Calculated properties

With DFT (PBEsol), we obtain for HfSiC2 [#160] (uniaxially strained by +2% along [0001], zero transverse strain) (remark: doubtful) a hole mass (harmonic mean over directions) of 1.162 m_e. With PBE+D3, we obtain for B2PSb [#160] a hole mass (harmonic mean over directions) of 0.256 m_e. Calculations on ZnO [#216] (under biaxial strain of +1% in the (001) plane) with DFT (PBEsol) yield a hole mass (harmonic mean over directions) of 0.325 m_e, a shear modulus (Hill average) of 39.24 GPa, a Young's modulus (Hill average) of 107.9 GPa, an energy relative to the unstrained cell of 0.521 meV/atom and a mean in-plane stress, positive in tension of 0.979 GPa. In the lab, unstrained ZnO (P63mc) shows a Young's modulus of 127 GPa (ceramic, 298 K, extrapolated to zero porosity). In the lab, unstrained ZnO (hexagonal, P63mc) shows a shear modulus of 45 GPa (293 K, polycrystal average from single-crystal data). In the lab, unstrained ZnO (wurtzite, P63mc) shows a hole mass of 0.59 m_e (single value). Calculations on rock-salt SrSe [#225] (-2.4% strain applied along the [110] axis) with revPBE yield a hole mass (harmonic mean over directions) of 0.447 m_e, an energy relative to the unstrained cell of 3.542 meV/atom and a uniaxial stress, positive in tension of -1.434 GPa. With DFT (PBEsol), we obtain for GaYN2 [#115] a hole mass (harmonic mean over directions) of 1.371 m_e, a shear modulus (Hill average) of 32.54 GPa, a Young's modulus (Hill average) of 90.52 GPa, an elastic constant C11 of 226.4 GPa and an elastic constant C12 of 68.67 GPa. With r2SCAN meta-GGA, we obtain for CuAu-ordered AlGaN2 a hole mass (harmonic mean over directions) of 0.550 m_e. Calculations on rock-salt NaBr (under biaxial strain of -1% in the (110) plane) with r2SCAN meta-GGA yield a hole mass (harmonic mean over directions) of 1.104 m_e, an energy relative to the unstrained cell of 0.784 meV/atom and a mean in-plane stress, positive in tension of -0.444 GPa. Calculations on K3P [#225] with PBEsol+D3(BJ) (remark: doubtful) yield a hole mass (harmonic mean over directions) of 1.096 m_e. Calculations on MgCd3Te4 [P-43m] with r2SCAN meta-GGA yield a hole mass (harmonic mean over directions) of 0.276 m_e and an energy of mixing from CdTe and MgTe in the F-43m structure of 1.636 meV/atom. Calculations on rock-salt BaS (under biaxial strain of -1% in the (001) plane) with DFT (PBEsol) yield a hole mass (harmonic mean over directions) of 0.540 m_e, a shear modulus (Hill average) of 26.72 GPa, a Young's modulus (Hill average) of 68.08 GPa, an energy relative to the unstrained cell of 2.580 meV/atom and a mean in-plane stress, positive in tension of -1.247 GPa. With SCAN, we obtain for T2-Al2MgC2 (ε_biax = +1.6% in the (11-20) plane, all other strains zero) (remark: doubtful) a hole mass (harmonic mean over directions) of 0.609 m_e. Calculations on YNaCs2Cl6 [#225] with DFT (PBE) (remark: doubtful) yield a hole mass (harmonic mean over directions) of 1.831 m_e. With DFT (PBEsol), we obtain for AlSb [#216] (+2.25% strain applied along the [111] axis) a hole mass (harmonic mean over directions) of 0.168 m_e, a shear modulus (Hill average) of 29.03 GPa, a Young's modulus (Hill average) of 73.11 GPa, an energy relative to the unstrained cell of 4.200 meV/atom and a uniaxial stress, positive in tension of 2.026 GPa. In the lab, unstrained AlSb (F-43m) shows a hole mass of 0.4 m_e, a shear modulus of 31.9 GPa and a Young's modulus of 83 GPa (polycrystal, 298 K). With DFT (PBEsol), we obtain for Al2InN3 [#119] (under biaxial strain of -4.5% in the (001) plane) (remark: doubtful) a hole mass (harmonic mean over directions) of 0.946 m_e. With DFT (PBEsol), we obtain for La2O2Se [#164] a hole mass (harmonic mean over directions) of 0.952 m_e. Calculations on perovskite CaCsF3 with DFT (PBEsol) (remark: doubtful) yield a hole mass (harmonic mean over directions) of 3.429 m_e.